Computed values

Q: What does HSE06 give for Ir substituting for Lu in Lu2Si2O7 (space group C2/m) (1 in 6)?
A: The calculated max. energy gap near E_F is 4.401 eV and the calculated energy of the lowest unoccupied state relative to the highest occupied state is 4.401 eV.
When undoped Lu2Si2O7 (C2/m) is measured, the optical gap is 7.15 eV (10 K, exciton peak in synchrotron VUV luminescence excitation).

Task: estimate the GGA-PBEsol result for ordered Mg₀.₂Cd₀.₈O (space group I4̄, tetragonal).
Answer: G_VRH 21.06 GPa, polycrystalline Young's modulus (Hill) 59.34 GPa, C11 129.2 GPa, C12 92.37 GPa and C13 102.2 GPa

Q: What does optB88-vdW give for S_Te[0] in ordered Hf₀.₆Zr₀.₄S₁.₆Te₀.₄ (space group P3̄m1, trigonal) (45-atom supercell)?
A: The D(E) averaged from about 0.4 eV below to about 0.4 eV above E_F is 0.217 states/eV per atom.

Q: What does SCAN+rVV10 give for Ga₄Al₂Te₃S₃ (space group Cm, monoclinic)?
A: The calculated electronic band gap is 1.69 eV.

Task: estimate the GGA-PBEsol result for NbTa₂KRb₂O₉ (space group P3m1, trigonal).
Answer: formation energy per atom -2.64 eV/atom

Task: estimate the vdW-DF-C09 result for In₉LaCa₂ (space group P4/mmm, tetragonal).
Answer: D(E) averaged from about 0.4 eV below to about 0.4 eV above E_F 0.508 states/eV per atom

Task: estimate the GGA-PBEsol result for N_As (site 2 of 2) in ordered InP₀.₅As₀.₂₅Sb₀.₂₅ (space group Amm2, orthorhombic) (1/4 substitution).
Answer: calculated energy of the lowest unoccupied state relative to the highest occupied state 0.000 eV

Q: What does GGA-PBEsol give for V_B[0] in Ir₃B₂ (space group Fdd2, orthorhombic) (Ir-rich environment, 30 atoms per supercell)?
A: The formation energy E_f is 1.53 eV.

Task: estimate the r2SCAN+rVV10 result for ordered SrCaMg₀.₅Cd₀.₅P₂ (space group Cm, monoclinic) (remark: doubtful: it includes the strain energy of another functional's geometry).
Answer: enthalpy of mixing ΔH_mix from the Cmc21 end members SrCaMgP₂ and SrCaCdP₂ 0.078 meV atom⁻¹

Task: estimate the r²SCAN result for CuLi₅O₄ (space group C2/m, monoclinic).
Answer: calculated max. energy gap near E_F 1.394 eV and calculated energy of the lowest unoccupied state relative to the highest occupied state 1.394 eV

Task: estimate the GGA-PBEsol result for a (110) film of ZrAuZn2 (about 9 Å thick, with Ga for the outermost Zn).
Answer: D(E) averaged from about 0.2 eV below to about 0.2 eV above E_F 0.546 states/eV per atom

Task: estimate the vdW-DF result for PdCo₆ (space group I4/mmm, tetragonal) (remark: doubtful: it includes the strain energy of another functional's geometry).
Answer: formation energy per atom 0.07 eV/atom

Task: estimate the r²SCAN result for Pd₁₀VTa (space group C2/m, monoclinic).
Answer: volume 15.0 A^3/atom

Task: estimate the PBEsol+SOC result for the (10-10) surface of TaFeB (space group P-62m) (5.1 Å film).
Answer: surface energy per unit area 4.05 J/m^2

Task: estimate the r²SCAN result for the (112̄0) Cd₂Th surface (space group P6/mmm, hexagonal) (7.5 Å thick layer).
Answer: surface energy per unit area 1.04 J/m^2

Q: What does PET-OMAD-S (machine-learned potential) give for V₃TiN₂ (space group Imma, orthorhombic)?
A: The highest zone-center phonon frequency of the computed cell is 722.9 1/cm.

Q: What does GGA-PBEsol give for the (11-20) surface of RuCu (space group P-6m2) (7.8 Å film)?
A: The surface energy per unit area is 2.43 J/m^2.

Q: What does HISS+SOC give for the (010) La₂OS₂ surface (space group Cmc2₁, orthorhombic) (7.6 Å thick layer)?
A: The calculated minimum direct band gap is 3.470 eV.

Task: estimate the HISS+SOC result for Ti4Rh2Pt2CuAg3Al4 (space group I-42m) (remark: doubtful: it includes the strain energy of another functional's geometry).
Answer: enthalpy of mixing ΔH_mix from the P4̄m2 end members Ti₂RhPtCu₂Al₂ and Ti₂RhPtAg₂Al₂ 4.126 meV atom⁻¹

Task: estimate the HSE06 result for Na_Li in BaLiSb (space group P6₃/mmc, hexagonal) (1/8 substitution).
Answer: calculated max. energy gap near E_F 1.208 eV and calculated energy of the lowest unoccupied state relative to the highest occupied state 1.208 eV

Task: estimate the r²SCAN result for V_Se[0] (site 2 of 7) in W₃TaSSe₇ (space group Pm, monoclinic) (24-atom host supercell, chemical potentials taken from the elemental phases) (remark: doubtful: it includes the strain energy of another functional's geometry).
Answer: formation energy E_f 2.94 eV

Task: estimate the GGA-PBEsol result for a neutral Pd-on-In antisite in SrPd4In (space group F-43m) (24-atom cell).
Answer: D(E) averaged from about 0.4 eV below to about 0.4 eV above E_F 0.561 states/eV per atom

Q: What does r²SCAN give for FeCo5Ni6 (space group Immm)?
A: The formation energy per atom is -0.05 eV/atom.

Task: estimate the BEEF-vdW result for SnTe₅ (space group Cmcm, orthorhombic).
Answer: D(E) averaged from about 0.4 eV below to about 0.4 eV above E_F 0.648 states/eV per atom